We ran PET-OMat-S (machine-learned potential) on ScCuOTe (P4/nmm) (remark: without LO-TO splitting) and found that its highest Γ-point phonon frequency is 501 cm-1. We ran r2SCAN on ordered Al$_{0.5}$In$_{0.5}$P$_{0.25}$As$_{0.75}$ (C2/m) (under biaxial strain of +2.4% in the (001) plane) (remark: without LO-TO splitting) and found that its highest Γ-point phonon frequency is 235 cm-1. When Zr$_{3}$SSe$_{5}$ (P3m1) (under 4 GPa) is calculated with LDA (remark: without LO-TO splitting), the highest Γ-point phonon frequency is 332 cm-1. When CaMg2BiAs (P3m1) is calculated with r2SCAN (remark: without LO-TO splitting), the highest Γ-point phonon frequency is 267 cm-1. We ran r2SCAN on RbGaH$_{4}$ (F$\bar{4}$3m) (remark: without LO-TO splitting) and found that its highest Γ-point phonon frequency is 1868 cm-1. We ran SevenNet-l3i5 (machine-learned potential) on perovskite Ti$_{3}$AlC ([110] axis strained uniaxially by +2.25%) (remark: without LO-TO splitting) and found that its highest Γ-point phonon frequency is 604 cm-1. When Na2O (P-3m1) is calculated with rev-vdW-DF2 (remark: without LO-TO splitting), the highest Γ-point phonon frequency is 346 cm-1. We ran HISS on TiMnCoSn (F$\bar{4}$3m) (under biaxial strain of +1.5% in the (001) plane) (remark: without LO-TO splitting) and found that its highest Γ-point phonon frequency is 303 cm-1. When CrB-type NiB (applied [010]–[100] shear of +3%) is calculated with PBEsol (remark: without LO-TO splitting), the highest Γ-point phonon frequency is 789 cm-1. When Zr$_{4}$AuAg (P4/mmm) is calculated with PBEsol (remark: without LO-TO splitting), the highest Γ-point phonon frequency is 209 cm-1. As measured, unstrained GeTe (rhombohedral, R3m) has a highest zone-centre phonon of 122 cm⁻¹ (A1 mode, Raman). We ran LDA on alpha-GeTe (R3m) ([1$\bar{1}$00] axis strained by +1%, remaining dimensions unchanged) (remark: without LO-TO splitting) and found that its highest Γ-point phonon frequency is 135 cm-1. We ran MACE-MPA-0 (machine-learned potential) on TiTaGaC (P$\bar{3}$m1) (under biaxial strain of -3% in the (0001) plane) (remark: without LO-TO splitting) and found that its highest Γ-point phonon frequency is 613 cm-1. We ran PBEsol on BaMgAg (P4/nmm) (remark: without LO-TO splitting) and found that its highest Γ-point phonon frequency is 212 cm-1. When CaMgSi (F$\bar{4}$3m) is calculated with PBEsol (remark: without LO-TO splitting), the highest Γ-point phonon frequency is 277 cm-1. We ran r2SCAN+D3(BJ) on ZrPtSe$_{2}$Te$_{2}$ (P3m1) ([11$\bar{2}$0] axis strained uniaxially by +1.5%) (remark: without LO-TO splitting) and found that its highest Γ-point phonon frequency is 240 cm-1. We ran LDA on TaS$_{2}$H (R3m) (remark: without LO-TO splitting) and found that its highest Γ-point phonon frequency is 1540 cm-1. We ran PET-OMat-S (machine-learned potential) on ScIrCoIn (F-43m) (remark: without LO-TO splitting) and found that its highest Γ-point phonon frequency is 240 cm-1. We ran PBEsol on CdTlAs$_{3}$O$_{6}$ (R3) (remark: without LO-TO splitting) and found that its highest Γ-point phonon frequency is 781 cm-1. We ran PET-OMAD-S+D3(BJ) (machine-learned potential) on Mg2H2O3 (P-3m1) (-1% uniaxial strain along [11-20]) (remark: without LO-TO splitting) and found that its highest Γ-point phonon frequency is 3742 cm-1. We ran PET-OMAD-S (machine-learned potential) on ordered Zn$_{0.5}$Cd$_{0.25}$Hg$_{0.25}$S$_{0.75}$Se$_{0.25}$ (Pm) (remark: without LO-TO splitting) and found that its highest Γ-point phonon frequency is 312 cm-1. We ran CAM-B3LYP on ordered Sn$_{0.1}$Si$_{0.3}$Ge$_{0.6}$ (Cm) (applied [010]–[100] shear of +3.38%) (remark: without LO-TO splitting) and found that its highest Γ-point phonon frequency is 419 cm-1. We ran PBEsol on Lu3TlC (Pm-3m) (remark: without LO-TO splitting) and found that its highest Γ-point phonon frequency is 386 cm-1. We ran HSE06 on γ-TiAl (P4/mmm) (remark: without LO-TO splitting) and found that its highest Γ-point phonon frequency is 298 cm-1. We ran HSE06 on BeCdHgZnS$_{4}$ (Pm) (remark: without LO-TO splitting) and found that its highest Γ-point phonon frequency is 509 cm-1. When MgHfPdIn (F$\bar{4}$3m) is calculated with PBEsol (remark: without LO-TO splitting), the highest Γ-point phonon frequency is 242 cm-1. We ran r2SCAN on BaCaSnSb$_{2}$ (Cmc2$_{1}$) (remark: without LO-TO splitting) and found that its highest Γ-point phonon frequency is 207 cm-1. When Ti$_{3}$Se (Cmcm) is calculated with r2SCAN (remark: without LO-TO splitting), the highest Γ-point phonon frequency is 300 cm-1. We ran HSE06 on WPtCuZn (F-43m) (remark: without LO-TO splitting) and found that its highest Γ-point phonon frequency is 184 cm-1. We ran PBEsol on Y2ZnSi2 (Immm) (remark: without LO-TO splitting) and found that its highest Γ-point phonon frequency is 352 cm-1. We ran SevenNet-0 (machine-learned potential) on In4NPAs2 (P3m1) (+1.5% biaxial strain in the (10-10) plane) (remark: without LO-TO splitting) and found that its highest Γ-point phonon frequency is 452 cm-1. We ran r2SCAN on Cs2YbCl4 (I4/mmm) (at 4.5 GPa) (remark: without LO-TO splitting) and found that its highest Γ-point phonon frequency is 328 cm-1. Measurements on CuP2 (monoclinic, P21/c) find a highest zone-centre phonon of 496 cm⁻¹ (film, 300 K, Raman). We ran r2SCAN on CuP$_{2}$ (P2$_{1}$/c) (remark: without LO-TO splitting) and found that its highest Γ-point phonon frequency is 491 cm-1.